First-principles data

Ba1 Ga2 Te4 (P4/nbm), in the BaIn<sub>2</sub>Te<sub>4</sub> lattice | r2SCAN50 | calculated smallest direct gap: 3.468 eV
CuAgZnSnS4 (I-4) | r2SCAN0 | calculated smallest direct gap: 2.180 eV [expt.: CuAgZnSnS4 (I-4): band gap = 1.57 eV (film, reflectance)]